Simulation summary

Calculations on Ru2FeAl in Fm-3m with PBEsol (remark: not the ground state) yield a mean atomic volume of 12.8 Å³/atom.
Calculations on In5GaP3Sb3 in P3m1, No. 156 (+2.4% uniaxial strain parallel to [0001]) with r2SCAN yield a mean atomic volume of 29.7 Å³/atom.
With r2SCAN, we obtain for coesite (silicon dioxide) in C2/c, No. 15 a mean atomic volume of 11.5 Å³/atom. In the lab, it shows a volume of 12.71 Å³/atom (diffraction).
Calculations on In6NP4As in P3m1, No. 156 with r2SCAN yield a mean atomic volume of 24.4 Å³/atom.
With r2SCAN, we obtain for Zr2Mn3Al in R-3m, No. 166 (under 5 GPa pressure) a mean atomic volume of 14.3 Å³/atom.
Calculations on C4N5S3 in P-1, No. 2 with HSE06+D3(BJ) yield a mean atomic volume of 13.5 Å³/atom. As measured, it has a volume of 14.26 Å³/atom (293 K, diffraction).
Calculations on Mo3Al in Fm-3m, No. 225 with PBEsol yield a mean atomic volume of 15.1 Å³/atom.
With r2SCAN, we obtain for lithium gallium nitride (Li3GaN2) in Ia-3, No. 206 ((110) in-plane biaxial strain of -3%) a mean atomic volume of 8.7 Å³/atom. Measurements on unstrained Li3GaN2 (Ia-3) find a volume of 9.20 Å³/atom (diffraction).
With PBEsol, we obtain for Cr3HfCN3 in P4/mmm, No. 123 a mean atomic volume of 9.6 Å³/atom.
With rev-vdW-DF2+U, we obtain for GeZrO3 in Pm-3m, No. 221 a mean atomic volume of 13.9 Å³/atom.
Calculations on Ta3Nb2Fe in Cmmm, No. 65 (magnetic ordering: ferromagnetic) with PBEsol yield a mean atomic volume of 16.3 Å³/atom.
Calculations on PbPtO3 in Cmcm, No. 63 with PBEsol yield a mean atomic volume of 12.9 Å³/atom.
With r2SCAN, we obtain for Ag5Pd3Al in Imm2, No. 44 ((010) in-plane biaxial strain of +2.4%) a mean atomic volume of 16.5 Å³/atom.
With PBEsol, we obtain for Hf2Ni4ZnGa in P312, No. 149 a mean atomic volume of 13.8 Å³/atom.
With r2SCAN+D4, we obtain for C28H16N2 in C2/c, No. 15 a mean atomic volume of 10.0 Å³/atom. In experiments on C28H16N2 (C2/c), the volume is 10.38 Å³/atom (190 K, diffraction).
Calculations on Mo2TiPtSe8 in P2/m, No. 10 (under 2 GPa pressure) with r2SCAN+rVV10 yield a mean atomic volume of 20.6 Å³/atom.
With rVV10, we obtain for C5H4N2O2 in P21/m, No. 11 (-3% uniaxial strain parallel to [010]) a mean atomic volume of 9.3 Å³/atom. As measured, unstrained C5H4N2O2 (P21/m) has a volume of 10.17 Å³/atom (293 K, diffraction).
With PET-MAD-S 1.6 (machine-learned potential), we obtain for Mg2PbZnTe4 in Pm, No. 6 (+1% uniaxial strain parallel to [100]) a mean atomic volume of 34.5 Å³/atom.
Calculations on Hf2V2C3N in R-3m, No. 166 with PET-MAD-S 1.6 (machine-learned potential) yield a mean atomic volume of 10.5 Å³/atom.
With SevenNet-l3i5 (machine-learned potential), we obtain for Hf4VC2N3 in I4mm, No. 107 a mean atomic volume of 11.7 Å³/atom.
With LDA, we obtain for LiSr2RuO6 in I4/m, No. 87 (remark: doubtful) a mean atomic volume of 11.2 Å³/atom.
With MACE-MPA-0 (machine-learned potential), we obtain for InGa6Sb5As2 in R3m a mean atomic volume of 28.9 Å³/atom.
With PET-OMAD-S (machine-learned potential), we obtain for scandium sesquitelluride (Sc2Te3) in Fddd, No. 70 (under 1.5 GPa pressure) a mean atomic volume of 27.5 Å³/atom. Experimentally, Sc2Te3 (Fddd) at ambient pressure has a volume of 29.41 Å³/atom (298 K, diffraction).
With PBEsol, we obtain for LiSmAu2P2 in P-3m1, No. 164 a mean atomic volume of 17.8 Å³/atom.